* TiCl$_{2}$ [C2/c, No. 15]: r2SCAN+U+rVV10 largest local moment 1.51 μB, net magnetization 0.00 T, min(E$_{non}$-FM) − E$_{FM}$ -105 meV per magnetic atom
* UCuSn [P63/mmc]: PBE largest local moment 2.27 μB, net magnetization 0.53 T, absolute value of the spin polarization at E$_{F}$ 40 %, min(E$_{non}$-FM) − E$_{FM}$ 11 meV per magnetic atom
* NaNiFeO4 [Pm]: r²SCAN (remark: the magnetic order is undecided) largest local moment 3.81 μB, net magnetization 0.45 T, absolute value of the spin polarization at E$_{F}$ 100 %, min(E$_{non}$-FM) − E$_{FM}$ -1 meV per magnetic atom
* NiF$_{3}$ [C2/m, No. 12]: r2SCAN+U largest local moment 1.63 μB, net magnetization 0.19 T, min(E$_{non}$-FM) − E$_{FM}$ 7.3 meV per magnetic atom
* Al$_{2}$MoF$_{9}$ [P-3m1, No. 164]: r2SCAN+U largest local moment 1.74 μB, net magnetization 0.00 T, min(E$_{non}$-FM) − E$_{FM}$ -1 meV per magnetic atom
* TiCl$_{3}$ [Cc, No. 9]: r2SCAN+U+rVV10 largest local moment 0.81 μB, net magnetization 0.00 T, min(E$_{non}$-FM) − E$_{FM}$ -8 meV per magnetic atom
* ZrFe6Sn6 [P6/mmm]: PBE largest local moment 2.34 μB, net magnetization 0.00 T, absolute value of the spin polarization at E$_{F}$ 0.0 %, min(E$_{non}$-FM) − E$_{FM}$ -33.6 meV per magnetic atom
* Li$_{2}$RaEuH$_{6}$ [P4/mmm, No. 123]: r²SCAN largest local moment 6.79 μB, net magnetization 0.67 T, min(E$_{non}$-FM) − E$_{FM}$ 1 meV per magnetic atom
* RbFeMo$_{2}$O$_{8}$ [P-3, No. 147]: r²SCAN largest local moment 3.94 μB, net magnetization 0.00 T, min(E$_{non}$-FM) − E$_{FM}$ -6 meV per magnetic atom [expt.: ordered moment = 3.9 μB (for Fe, 2 K, neutron diffraction)]
* Fe$_{7}$RhH [I-4m2, No. 119]: r²SCAN largest local moment 2.86 μB, net magnetization 2.32 T, absolute value of the spin polarization at E$_{F}$ 22 %, min(E$_{non}$-FM) − E$_{FM}$ 164 meV per magnetic atom
* Rb$_{2}$VCl$_{6}$ [I4/mmm, No. 139]: r2SCAN+U+rVV10 (remark: the magnetic order is undecided) largest local moment 0.97 μB, net magnetization 0.05 T, min(E$_{non}$-FM) − E$_{FM}$ 0.0 meV per magnetic atom
* La2 Mn3 O3 P3 Y1 [P4/nmm]: r²SCAN largest local moment 3.68 μB, net magnetization 0.00 T, min(E$_{non}$-FM) − E$_{FM}$ -517 meV per magnetic atom
* Y$_{2}$Co$_{15}$Ni$_{2}$ [R-3m, No. 166]: r²SCAN largest local moment 1.91 μB, net magnetization 1.29 T, absolute value of the spin polarization at E$_{F}$ 65 %, min(E$_{non}$-FM) − E$_{FM}$ 138 meV per magnetic atom
* Mn$_{2}$CoAl$_{3}$ [P4/mmm, No. 123]: r²SCAN largest local moment 3.11 μB, net magnetization 0.00 T, absolute value of the spin polarization at E$_{F}$ 0.0 %, min(E$_{non}$-FM) − E$_{FM}$ -16 meV per magnetic atom
* FeF$_{3}$ [P4/mbm, No. 127]: r2SCAN+U largest local moment 4.08 μB, net magnetization 0.00 T, min(E$_{non}$-FM) − E$_{FM}$ -162 meV per magnetic atom [expt.: FeF3 (R-3c): saturation magnetisation = 0.004 T (300 K, weak net moment of antiferromagnet); FeF3 (pyrochlore, Fd-3m): ordered moment = 3.32 μB (for Fe, neutron diffraction)]
* EuB$_{2}$O$_{3}$F$_{2}$ [P6$_{3}$cm, No. 185]: r2SCAN+rVV10 (remark: the magnetic order is undecided) largest local moment 6.81 μB, net magnetization 1.05 T, min(E$_{non}$-FM) − E$_{FM}$ 0.0 meV per magnetic atom
* Li$_{2}$MnCl$_{4}$ [I4/mmm, No. 139]: r2SCAN+U+rVV10 largest local moment 4.44 μB, net magnetization 0.00 T, min(E$_{non}$-FM) − E$_{FM}$ -30 meV per magnetic atom
* ScTi$_{2}$Al [I4/mmm, No. 139]: PBE largest local moment 0.22 μB, net magnetization 0.10 T, absolute value of the spin polarization at E$_{F}$ 6 %, min(E$_{non}$-FM) − E$_{FM}$ 2 meV per magnetic atom
* KYbV$_{2}$O$_{7}$ [C2, No. 5]: r²SCAN largest local moment 0.94 μB
* La3Eu2Pb3 [P63/mcm]: r²SCAN largest local moment 6.99 μB, net magnetization 0.04 T, absolute value of the spin polarization at E$_{F}$ 14 %, min(E$_{non}$-FM) − E$_{FM}$ -5 meV per magnetic atom
* Cs$_{5}$GdS$_{4}$ [I-4, No. 82]: PBE largest local moment 6.90 μB, net magnetization 0.19 T, min(E$_{non}$-FM) − E$_{FM}$ 0.0 meV per magnetic atom
* GdPt$_{5}$B$_{2}$ [C2/m, No. 12]: r²SCAN (remark: the magnetic order is undecided) largest local moment 6.99 μB, net magnetization 0.00 T, absolute value of the spin polarization at E$_{F}$ 0.0 %, min(E$_{non}$-FM) − E$_{FM}$ -2 meV per magnetic atom
* KFe2F7 [Immm]: PBE largest local moment 3.79 μB, net magnetization 0.00 T, min(E$_{non}$-FM) − E$_{FM}$ -227 meV per magnetic atom
* CsCuFe$_{2}$S$_{4}$ [Cm, No. 8]: r²SCAN largest local moment 3.37 μB, net magnetization 0.00 T, min(E$_{non}$-FM) − E$_{FM}$ -411 meV per magnetic atom
* MnS2O7 [C2]: r2SCAN+U largest local moment 4.30 μB, net magnetization 0.00 T, min(E$_{non}$-FM) − E$_{FM}$ -3 meV per magnetic atom
* C15 HfCo$_{2}$ [Fd-3m, No. 227]: PBE largest local moment 0.74 μB, net magnetization 0.35 T, absolute value of the spin polarization at E$_{F}$ 49 %, min(E$_{non}$-FM) − E$_{FM}$ 8 meV per magnetic atom
* AgNiF$_{3}$ [C2/m, No. 12]: r2SCAN+U largest local moment 1.75 μB, net magnetization 0.00 T, min(E$_{non}$-FM) − E$_{FM}$ -13 meV per magnetic atom
* Ta$_{2}$VRu$_{3}$ [Cmmm, No. 65]: PBE largest local moment 0.94 μB, net magnetization 0.00 T, absolute value of the spin polarization at E$_{F}$ 0.0 %, min(E$_{non}$-FM) − E$_{FM}$ -11 meV per magnetic atom
* Fe$_{4}$O$_{5}$ [Cmcm, No. 63]: r2SCAN+U (remark: the magnetic order is undecided) largest local moment 3.89 μB
* UBr₂Cl [#11]: r2SCAN+rVV10 (remark: the magnetic order is undecided) largest local moment 2.76 μB, net magnetization 0.31 T, min(E$_{non}$-FM) − E$_{FM}$ 0.0 meV per magnetic atom
* CaMn$_{2}$As$_{2}$ [I4/mmm, No. 139]: r2SCAN+rVV10 largest local moment 3.78 μB, net magnetization 0.00 T, min(E$_{non}$-FM) − E$_{FM}$ -380 meV per magnetic atom
* CoMn$_{2}$Fe$_{3}$O$_{8}$ [R-3m, No. 166]: r²SCAN largest local moment 3.84 μB, net magnetization 0.40 T, min(E$_{non}$-FM) − E$_{FM}$ -264 meV per magnetic atom